{"formula": "In2CuAgPt4", "sg": "P4/mmm", "xc": "DFT (PBE)", "calculated bandgap energy [eV]": 0.00}
{"formula": "ScBi2AlO6", "sg": "R3", "xc": "DFT (PBE)", "conduction-band effective mass [m_e]": 1.08}
{"formula": "MgGeO3", "sg": "P4mm", "xc": "GW (G₀W₀@LDA)", "calculated minimum vertical band gap [eV]": 4.528, "expt.": "MgGeO3 (Pbca): optical gap 5.68 eV (polycrystal, 295 K, diffuse reflectance)"}
{"formula": "Al2CoIr", "sg": "Fm-3m", "xc": "DFT-LDA", "E_f [eV per atom]": -0.83}
{"formula": "NbTe2 (niobium ditelluride)", "case": "sheet", "xc": "DFT-LDA", "density of states within about 0.2 eV of the Fermi energy [states/eV per atom]": 0.732}
{"formula": "PbCNi3", "sg": "Pm-3m", "xc": "DFT (r2SCAN)", "density of states within about 0.2 eV of the Fermi energy [states/eV per atom]": 0.632}
{"formula": "α-hafnium", "case": "external pressure of 3 GPa", "xc": "DFT (PBEsol)", "unit-cell edge length a [Å]": 3.128, "unit cell dimension c [Å]": 4.958, "density [g/cc]": 14.11, "⟨d_NN⟩ [Å]": 3.067, "shortest Hf–X distance (X in the first shell) [Å]": 3.067, "maximum distance from Hf to its first-shell neighbors [Å]": 3.128, "expt.": "Hf (hcp, P63/mmc) at ambient pressure: density 13.09 g/cm³ (293 K); Hf (hexagonal, P63/mmc) at ambient pressure: a = 3.19 Å"}
{"formula": "VTiTa2C4", "sg": "C2/m", "case": "+1.2% [010] uniaxial strain", "xc": "PW91", "density of states within about 0.2 eV of the Fermi energy [states/eV per atom]": 0.420}